First-principles data

Experiment gives Bi2O2Se (I4/mmm) an electronic permittivity of 13.3 (single crystal, in the basal plane, infrared reflectivity fit). According to r²SCAN, bismuth oxyselenide (Bi2O2Se) (space group I4/mmm, #139) has a high-frequency relative permittivity of 10.9.